r²SCAN run on NbMo3N4 (space group C2/m), -1% biaxial strain in the (010) plane finished: density of states within about 0.4 eV of the Fermi level = 0.428 states/eV per atom
PET-OMAD-S (machine-learned potential) run on LuTaO4 (space group P2/c), -1.5% biaxial strain in the (001) plane finished: volume = 12.2 Å³ per atom [experiment: unstrained LuTaO4 (P2/c): volume 11.92 Å³/atom (diffraction)]
spline MEAM (force field) run on Si (space group C2/m, No. 12) finished: elastic Debye temperature = 454.4 K [experiment: Si (phase not stated): Debye temperature 645 K (listed as high-temperature value)]
CHGNet 0.3.0 (machine-learned potential) run on face-centered cubic Ru finished: bulk modulus = 284 GPa [experiment: Ru (hcp, P63/mmc): bulk modulus 320.8 GPa]
r²SCAN run on GeSe2, freestanding sheet finished: calculated band gap = 0.23 eV
MACE-MPA-0 (machine-learned potential) run on V (space group Im-3m, No. 229) finished: shear modulus (Hill average) = 20.26 GPa, Young's modulus (Hill average) = 58.63 GPa, elastic constant C11 = 270.4 GPa, elastic constant C12 = 142.3 GPa, elastic constant C44 = 6.91 GPa, Poisson's ratio (Hill average) = 0.447 [experiment: shear modulus 46.8 GPa (bcc), Young's modulus 130 GPa (bcc), C11 229 GPa (single crystal, 300 K), C12 120.17 GPa (bcc, single crystal, 300 K), C44 43 GPa (single crystal, 300 K), Poisson's ratio 0.364 (polycrystal, from measured ultrasonic longitudinal and shear speeds)]
HSE06 run on ordered Si0.5Ge2.5N4 (space group Pm, No. 6) finished: calculated smallest direct gap = 4.115 eV
r2SCAN0 run on O6PbSr2Ti (space group Fm-3m, No. 225) finished: calculated band gap = 4.15 eV
PBE+D3(BJ) run on Mo3ReS8 (space group Pm), +1.6% biaxial strain in the (001) plane finished: volume = 17.5 Å³ per atom
r²SCAN run on ordered SnS1.5Se0.5, freestanding sheet, +3% uniaxial strain along a shortest lattice vector finished: ionization potential = 6.76 eV
GFN1-xTB (tight binding) run on As2In3P (space group I-4m2, No. 119), +1.5% biaxial strain in the (001) plane (remark: without LO-TO splitting) finished: highest zone-center phonon frequency = 323 cm⁻¹
PBEsol run on FeIr2NbO8 (space group Imm2, No. 44) finished: density = 8.814 g/cm³, mean distance to the nearest neighbour = 1.912 Å, lattice constant a = 6.361 Å, lattice constant b = 6.523 Å, lattice constant c = 6.004 Å, mean distance from the Fe site to its 6 nearest neighbours = 1.876 Å
revTPSS run on C2GaTa (space group P6_3mc, No. 186) finished: calculated band gap = 0.59 eV
r²SCAN run on Mn2O4Zn (space group I4_1/a, No. 88) (remark: not the ground state) finished: formation energy = -2.00 eV per atom [experiment: Mn2O4Zn (hetaerolite, I41/amd): formation enthalpy -1337 kJ/mol (298.15 K)]
PET-OMat-S+D3(BJ) (machine-learned potential) run on CdCu4Se8Si2Zn (space group Pm, No. 6) finished: bulk modulus = 69 GPa
PBE run on GaMn3 (space group Pm-3n, No. 223) finished: density of states within about 0.2 eV of the Fermi level = 1.382 states/eV per atom, spin polarisation near the Fermi level = 33.49 %, largest spin moment on one atom = 0.320 μB [experiment: GaMn3 (D0_22, I4/mmm): ordered moment 3.29 μB (for Mn, 2b site, total magnitude, tilted 21 deg from c-axis, neutron diffraction)]
HSEsol run on CoF4Li (space group P2_1/c, No. 14), no spin finished: calculated smallest direct gap = 3.455 eV
PBEsol run on GeHfO8Si2 (space group P3m1, No. 156) finished: calculated smallest direct gap = 4.093 eV
revPBE run on Ga2AlN3 (space group Cm) finished: calculated smallest direct gap = 2.742 eV [experiment: Ga2AlN3 (alloy, P63mc): band gap 4.09 eV (film, photoluminescence peak)]
PBE run on cubic SrSnO3 (space group Pm-3m), +2% uniaxial strain along [001], other dimensions held finished: mean distance to the nearest neighbour = 2.234 Å, shortest distance from Sn to its first shell of neighbours = 2.056 Å, longest distance from Sn to its first shell of neighbours = 2.097 Å
SevenNet-0 (machine-learned potential) run on CuRuZn4 (space group P6/mmm, No. 191) finished: lowest optical phonon at the zone centre (negative if imaginary) = -48.49 cm⁻¹
PBE+D3(BJ) run on N2Se2VW (space group P4/mmm, No. 123), +3% biaxial strain in the (001) plane, other dimensions held finished: net magnetic moment = 0.23 μB per atom
vdW-DF-cx run on AuLa4LiO8 (space group Cmmm, No. 65) finished: volume = 13.9 Å³ per atom [experiment: volume 14.80 Å³/atom (diffraction)]
PW91 run on AlCoMnTa (space group F-43m, No. 216) finished: calculated smallest direct gap = 0.155 eV
SevenNet-0 (machine-learned potential) run on Nb3O8Zr (space group P2/m, No. 10) finished: bulk modulus = 203 GPa
r²SCAN run on C2MoSi (space group P3m1, No. 156) finished: formation energy = 0.21 eV per atom
PBE run on CdS2Sn (space group R-3m, No. 166) finished: lowest optical phonon at the zone centre (negative if imaginary) = 66.63 cm⁻¹
PBEsol run on ordered Hf0.5Zr0.5O2 (space group P2_1, No. 4), -3.6% biaxial strain in the (001) plane finished: longest distance from O to its first shell of neighbours = 2.282 Å, strain normal to the (001) plane = 3.813 %
HSE06@PBE run on MoTe2, sheet finished: calculated band gap = 1.56 eV
PBE run on Fe6Co5Ni (space group Cmmm) finished: lattice constant a = 5.676 Å, lattice constant b = 16.97 Å, lattice constant c = 2.863 Å, density = 8.293 g/cm³, mean distance to the nearest neighbour = 2.457 Å, shortest distance from Ni to its first shell of neighbours = 2.474 Å
HSE06 run on AsK2O6V (space group Fm-3m, No. 225), at 9 GPa finished: calculated band gap = 1.81 eV
PBEsol run on O8Si3Zr (space group Fmm2, No. 42) finished: mean electron effective mass = 0.74 electron masses